How well do first-principles methods describe C4H6N7NaO2 (P21/c)?

Volume. Calculations give 9.37 Å³/atom with r²SCAN+rVV10. In the lab it is 9.84 Å³/atom (163 K, diffraction).